* Na2SiO3 (space group Cmc21): r2SCAN+rVV10 mean atomic volume 12.5 Å3/atom [experiment: volume 12.58 Å³/atom (diffraction)]